Computed values

| Compound | Space group | System | Functional | Remark | Result | experimental value |
|---|---|---|---|---|---|---|
| BiSbSnTe<sub>4</sub> | - | neutral missing Sn atom (v<sub>Sn</sub>) in a sheet, 28-atom host supercell | GGA-PBE | doubtful | workfunction 5.15 eV | - |
| In2AlAs2Sb | Imm2 | (100) surface, 8.5 Å film | LDA | - | E<sub>surf</sub> 0.63 J m-2 | - |
| Hf3Ge3N8 | R3 | neutral N interstitial, 28-atom cell | HSE06@PBE | doubtful | calculated largest energy gap near the Fermi level 1.259 eV | - |
| monoclinic Si<sub>2</sub>TiZr | P2<sub>1</sub>/m, monoclinic | - | GGA-PBEsol | without LO-TO splitting | highest phonon wavenumber at q = 0 (without LO–TO splitting) 429 cm⁻¹ | - |
| ScAlN2 | Cm | (010) surface, 15.4 Å film | PET-OMat-S (machine-learned potential) | - | E<sub>surf</sub> 1.56 J m-2 | - |
| MoS<sub>4</sub>Se<sub>2</sub>W<sub>2</sub> | - | free-standing 2D crystal | PW91 | doubtful | CBM depth below vacuum 4.13 eV | - |
| BiSb3Se2Te4 | Cm | - | PET-OMat-S+D3(BJ) (machine-learned potential) | - | G<sub>Hill</sub> 16.26 GPa; Hill-averaged Young's modulus 40.62 GPa; ν (Hill average) 0.249 | - |
| tetragonal InN<sub>2</sub>Sc | P4/mmm, tetragonal | (1 1 0) surface plane, d<sub>slab</sub> = 9.1 Å | HSE | - | CBM depth below vacuum 3.30 eV | - |
| tetragonal CoNiPtRu | P4mm, tetragonal | - | MACE-MPA-0 (machine-learned potential) | without LO-TO splitting | highest phonon wavenumber at q = 0 (without LO–TO splitting) 210 cm⁻¹ | - |
| cubic S<sub>3</sub>W | Pm-3m, cubic | Nb-for-W substitution (Nb<sub>W</sub>), 1 in every 8 substituted | r²SCAN | - | calculated gap between the highest occupied and lowest unoccupied levels 0.000 eV | - |
| Ta | Im-3m | Zr substituting for Ta, 1 in 32 | GGA-PBEsol | - | density of states within about 0.4 eV of the Fermi energy 1.279 states/eV per atom | - |
| orthorhombic ClLi | Immm, orthorhombic | neutral missing Li atom (v<sub>Li</sub>), (110) biaxial strain ε = -2%, 32-atom cell, Li-rich limit | r²SCAN | doubtful: it includes the strain energy of another functional's geometry | defect formation enthalpy ΔH<sub>f</sub> 5.24 eV | - |
| zinc-blende HgSe | - | (1 1 0) surface plane, d<sub>slab</sub> = 6.6 Å | RPBE | - | calculated bandgap 0.77 eV | bulk HgSe (F-43m): band gap 0.0 eV (zero-gap material) |
| antiferrodistortive EuO<sub>3</sub>Ti | - | - | PBEsol+U | - | net magnetization 1.40 μB per atom | saturation moment per atom 1.346 μB (perovskite, slightly tetragonal at low temperature, powder, SQUID magnetometry) |
| Sc3InN4 | I4/mmm | (100) surface, 4.5 Å film | r²SCAN | - | E<sub>surf</sub> 1.17 J m-2 | - |
| orthorhombic Mg<sub>3</sub>O<sub>4</sub>Zn | Pmmm, orthorhombic | neutral missing Mg atom (v<sub>Mg</sub>) (site 1 of 2), 32-atom host supercell | PBE+D3 | - | net spin magnetization integrated over the cell 1.979 μB; highest spin magnetic moment among all atomic sites 0.157 μB | - |